First-principles data

SevenNet-0 (machine-learned potential) predicts that Ga substituting for Al (10-fold site) in PtCuAl4 (space group R-3m) (1 in 16) has a substitutional energy of 0.23 eV.
PBEsol gives an isolated sheet of HfVSe4 (space group P2/m, no. 10) (1 layer) a magnetic moment of 0.19 Bohr magnetons per atom.
revTPSS gives Ba2RuTaO6 (space group Fm-3m, no. 225) a density of electronic states g(E) within roughly 0.4 eV on either side of the Fermi level of 0.293 states/eV per atom, a spin polarisation near the Fermi level of -67.92 % and a largest local magnetic moment (spin contribution) of 0.757 Bohr magnetons.
SevenNet-l3i5 (machine-learned potential) gives the (100) surface of HfZrTi2N4 (space group I4/mmm) (11.0 Å film) a γ_surf of 1.42 J m⁻².
HSE06@PBE predicts that an isolated sheet of β-GaSe (space group P63/mmc, no. 194) (2 layers) has a CBM depth below vacuum of 3.60 eV. Experimentally, GaSe (phase not stated) has an electron affinity of 3.35 eV.
SCAN gives the (110) surface of zinc-blende GaAs (space group F-43m) (10.0 Å film) (remark: doubtful: it includes the strain energy of another functional's geometry) a γ_surf of 0.73 J m⁻². When the (110) surface of GaAs (F-43m) is measured, the surface energy is 0.86 J/m² (zinc-blende, (110) face).
PBEsol predicts that the (110) surface of CoCuAl (space group F-43m, no. 216) (7.7 Å film) has a mean nearest-neighbour distance of 2.354 Å, a geometric slab thickness excluding atomic radii of 5.697 Å and a min. internuclear distance of 2.302 Å.
LDA gives Sb substituting for Ge (site 3 of 4) in Ge4Si3C3 (space group Cm) (1 in 12) (remark: doubtful: it includes the strain energy of another functional's geometry) a substitutional energy of 1.75 eV.
PBE predicts that LiBiHf2O6 (space group R3) has a reciprocal of the direction-averaged inverse hole effective mass of 2.255 m_0.
PBEsol predicts that the (100) surface of K2PtH4 (space group I4/mmm, no. 139) (11.3 Å film) has a CBM depth below vacuum of 2.40 eV.
PBEsol predicts that a C_N center in Zr2N (space group P42/mnm, no. 136) (1 in 8) has a substitutional energy of 2.20 eV.
PBEsol gives the (11-20) surface of ordered Cd0.5Zn0.5Te (space group R3m, no. 160) (4.5 Å film) (remark: doubtful: it includes the strain energy of another functional's geometry) a γ_surf of 0.31 J m⁻².
PBE gives the (100) surface of PdNiGe (space group P4/nmm) (5.5 Å film) a density of electronic states g(E) within roughly 0.2 eV on either side of the Fermi level of 0.509 states/eV per atom.
PBEsol predicts that a V_Al^{0} center in ordered Sc0.6Al0.4N (space group R-3m, no. 166) (40-atom cell, from the pure elements) has a formation energy of 8.26 eV.
PBE0@PBE gives CdTe a computed electronic band gap of 1.97 eV. Experiment gives it a band gap of 1.56 eV (bulk).
PET-OMat-S (machine-learned potential) predicts that the (0001) surface of beta-Sn3N4 (space group P63/m, no. 176) (6.9 Å film) has a γ_surf of 1.28 J m⁻².
PBE gives the (001) surface of CsCNO (space group Pnma, no. 62) (11.2 Å film) a computed direct band gap of 4.450 eV.
WC gives the (110) surface of B2 PtAl (space group Pm-3m, no. 221) (6.6 Å film) (remark: doubtful: it includes the strain energy of another functional's geometry) a γ_surf of 1.25 J m⁻².
PBE gives the (10-10) surface of ordered Ge0.75Si0.25 (space group P63mc, no. 186) (13.7 Å film, hydrogen-capped) a computed direct band gap of 0.630 eV.
PET-OMat-S (machine-learned potential) predicts that the (010) surface of LaPt2GeSi (space group Pmm2, no. 25) (6.5 Å film) has a γ_surf of 0.97 J m⁻².
PBE gives the (010) surface of MoFe (space group Cmme, no. 67) (8.3 Å film) a work function of 4.54 eV.
r2SCAN gives the (100) surface of TiNbO4 (space group I-4m2, no. 119) (3.9 Å film) (remark: doubtful: it includes the strain energy of another functional's geometry) a γ_surf of 0.70 J m⁻².
PBEsol gives the (11-20) surface of VNbC2 (space group P-6m2, no. 187) (8.8 Å film) a γ_surf of 2.66 J m⁻².
PBE+rVV10L predicts that rutile RhO2 has a computed electronic band gap of 0.00 eV.
PBE+D2 predicts that the (001) surface of FeSi-type RuSi (4.7 Å film) (remark: doubtful: it includes the strain energy of another functional's geometry) has a γ_surf of 2.57 J m⁻².
PBEsol predicts that a V_W^{0} center in a sheet of WS2 (36-atom cell) has a CBM depth below vacuum of 5.40 eV.
r2SCAN predicts that a vanadium atom occupying a Nb lattice site (site 2 of 2) in TiTaNb2C4 (space group P4mm, no. 99) (1 in 8) has a lattice parameter a of 3.131 Å, a lattice parameter c of 8.841 Å, an average distance from the dopant site to its 6 nearest neighbors of 2.179 Å and a relative variation of the volume per atom of -1.177 %.
PBEsol gives a Cd_Al center in LaYAl2O6 (space group R32, no. 155) (1 in 8) a substitutional energy of 8.33 eV.
LDA (VWN) predicts that a sheet of Bi2Te3 (space group R-3m) (1 layer) has a computed electronic band gap of 0.96 eV. Experimentally, Bi2Te3 (rhombohedral tetradymite, R-3m) has a band gap of 0.14 eV (film, 10 layers, 300 K, ARPES).
PBEsol gives the (0001) surface of ordered Hf0.25Zr0.75 (space group P63/mmc, no. 194) (7.6 Å film) a density of electronic states g(E) within roughly 0.2 eV on either side of the Fermi level of 1.601 states/eV per atom.
r2SCAN predicts that a V_O^{0} center (site 1 of 8) in ordered Hf0.25Ti0.75O2 (space group Cm, no. 8) (36-atom cell) (remark: doubtful: the moment doesn't fit the electron count, so bands are partly filled on this k-mesh) has a total spin moment per cell of 0.667 Bohr magnetons and a largest local magnetic moment (spin contribution) of 0.182 Bohr magnetons.
PBE predicts that a V_Al^{0} center (site 1 of 2) in Pd3Li3Al2 (space group Pmm2, no. 25) (32-atom cell) has a density of electronic states g(E) within roughly 0.4 eV on either side of the Fermi level of 0.378 states/eV per atom.